Simulation summary

When orthorhombic GaPd2Sb in Pmn2_1 is calculated with PBEsol, the computed E_gap is 0.00 eV.

Measurements on GaP (P63mc) find a band gap of 2.19 eV (nanostructure, film, 10 K, photoluminescence excitation). We ran PBE on hexagonal GaP and found that its computed E_gap is 1.39 eV.

When hexagonal NbSeTe in P-6m2 is calculated with r²SCAN, the computed E_gap is 0.00 eV.

When trigonal Pt2RuMo3Si3 in P3m1 is calculated with PBEsol, the computed E_gap is 0.00 eV.

We ran r²SCAN+rVV10 on tetragonal Pb2ScSbO6 in P4/mmm and found that its computed E_gap is 2.74 eV.

When trigonal ScGe2SbSe5 in P3m1 is calculated with LDA, the computed E_gap is 0.56 eV.

When an isolated sheet of GaSBr (both in-plane lattice constants changed by +0.5%) is calculated with PBE0@PBE, the computed E_gap is 3.13 eV.

When MgLaNi2S6 in Fm-3m is calculated with PBEsol, the computed E_gap is 0.00 eV.

Measurements on AgBr (Fm-3m) find a band gap of 2.68 eV (0 K, indirect). We ran RPBE+D3 on AgBr in F-43m and found that its computed E_gap is 1.35 eV.

When cubic AlV4Te8 in F-43m is calculated with PBEsol, the computed E_gap is 0.00 eV.

When rhombohedral ordered Ga0.5Al1.5S3 in R3 is calculated with RPBE, the computed E_gap is 1.95 eV.

When rhombohedral Sc2PbTe4 in R-3m is calculated with HSE06, the computed E_gap is 1.05 eV.

We ran PBE0@PBE on orthorhombic Zn3HgS2Se2 in Amm2 (biaxial ε∥ = +1%, (010) plane) and found that its computed E_gap is 2.47 eV.

When cubic TiZrSr2O6 in Fm-3m (uniaxial strain ∥ [111]: +3%) is calculated with mBJ, the computed E_gap is 3.36 eV.

When rhombohedral H2PbMoO6 in R-3 is calculated with HSE06@PBE, the computed E_gap is 2.03 eV.

When YBiTe3 in R3m (+1.6% biaxial strain in the (0001) plane, other dimensions held) is calculated with PBE, the computed E_gap is 0.90 eV.

We ran HSE06@PBE on monoclinic AlGa3In2As6 in Cm and found that its computed E_gap is 0.87 eV.

We ran GW (G0W0@PBEsol) on orthorhombic HfSnO4 in Cmmm and found that its computed E_gap is 3.73 eV.

We ran r²SCAN on orthorhombic ordered W0.6Mo0.4Si2 in Fmmm (uniaxial strain ∥ [100]: +3%) and found that its computed E_gap is 0.00 eV.

We ran r²SCAN on tetragonal ScSi2NbO8 in I-4m2 (biaxial ε∥ = +3.6%, (001) plane) and found that its computed E_gap is 3.01 eV.

In the lab, In0.5Al0.5P (alloy, F-43m) shows a smallest direct gap of 2.61 eV (film, 6e+17 carriers per cm³, p-type cladding layer in laser structure, photoreflectance). When tetragonal ordered In0.5Al0.5P in P-4m2 is calculated with HSE06@PBE, the computed E_gap is 2.31 eV.

When an isolated sheet of GeSb2Te4 (both in-plane lattice constants changed by +3%) is calculated with HSE06 (remark: doubtful: the step to a band edge, which was taken from another method's bands, may not hold here), the computed E_gap is 0.31 eV.

When InGaSSe in P-6m2 is calculated with PBE+D3, the computed E_gap is 0.54 eV.

When cubic PbSi in F-43m is calculated with RPBE, the computed E_gap is 0.00 eV.